DFT results

Crystal, Space group, Case, expt., Functional, Result
Ba2AuN(11-20), R-3m, 14.0 Å thick film, -, HSE06, computed smallest direct gap 1.091 eV
beta-BeO, -, -, BeO (P63mc): band gap = 10.6 eV, mBJ, computed band gap 9.38 eV
LaScAu4In2, R-3m, -, -, HSE06, density of states within about 0.4 eV of the Fermi level 0.370 states/eV per atom
YTaN2O, Pmc21, "(110) surface, 12.5 Å film", "bulk YTaN2O (alloy, Pnma): band gap = 2.1 eV (diffuse reflectance)", PBEsol, computed band gap 2.33 eV
Sr2Cd11C13N26, P-1, close pair, -, HSE06, shortest distance between the two Sr atoms 3.774 Å
Hg2Zn3Se2STe2, Cm, -, -, HSE06, mean distance from Se to its 4 nearest neighbours 2.581 Å; mean distance from S to its 4 nearest neighbours 2.463 Å
LaPd3S4, Pm-3n, "neutral missing Pd atom, vs. pure elements, 32 atoms/cell", -, SevenNet-l3i5 (machine-learned potential), formation energy 1.02 eV
AgMnTiS4, Imma, "In atom occupying a Ti lattice site, 1 out of 4", -, PBEsol, substitution energy 2.56 eV
Ti5ZnGa2(100), I4/mmm, 7.9 Å thick film, -, HISS, density of states within about 0.2 eV of the Fermi level 0.556 states/eV per atom
ScHfCo4, F-43m, -, -, HSE06, density of states within about 0.4 eV of the Fermi level 0.771 states/eV per atom
Cu2NiAsS4(100), I-42m, 5.2 Å thick film, -, HISS, computed band gap 0.00 eV
SrNiCu2, R3m, "neutral missing Cu atom (site 1 of 2), 32-atom host supercell", -, r2SCAN, mean outward shift of the defect site's first shell of neighbours -0.051 Å; largest shift of a host atom 0.069 Å
hexagonal perovskite Ba5Nb4O15, -, -, -, SCAN+rVV10, formation energy -3.34 eV per atom
Ca3Mg7Zn2, C2/m, "neutral missing Mg atom (6-fold site), 36-atom host supercell", -, BEEF-vdW, density of states within about 0.4 eV of the Fermi level 0.614 states/eV per atom
Pd4Si, P4/nbm, "(101) surface, 9.1 Å film", -, HISS, computed band gap 0.00 eV
Y6Ga2O, Fm-3m, -, -, r²SCAN+rVV10, computed band gap 0.00 eV
Ba3Sr3BiSb2Cl3, Cm, -, -, PBEsol, longitudinal speed of sound in a polycrystal 2.756 km/s; transverse speed of sound in a polycrystal 1.479 km/s; elastic Debye temperature 148.9 K
V5WRu4(101), P4/mmm, 11.7 Å thick film, -, r²SCAN+SOC, density of states within about 0.2 eV of the Fermi level 0.946 states/eV per atom
Li2SOH2, Pmn2_1, -, -, HSE06, energy of mixing from LiOH and LiSH in the Ama2 structure 31.41 meV/atom
Hf3Cr3As2P, P-6, -, -, PBEsol, formation energy -0.75 eV per atom
KTlCl2, R-3m, "neutral interstitial H, 28-atom host supercell", -, LDA, computed gap between filled and empty levels 1.437 eV
Mn3Ge, P6_3/mmc, "Ag atom occupying a Ge lattice site, with 25% silver", -, PBEsol, lattice constant a 5.103 Å; lattice constant c 4.100 Å; mean distance from the doped site to its 12 nearest neighbours 2.571 Å; change in volume per atom 0.606 %
Mg2SeTe, I-42d, -, -, PBEsol+D3, volume 29.4 Å³ per atom
K2AuBr4, P4/mmm, -, -, vdW-DF3-opt1, volume 31.9 Å³ per atom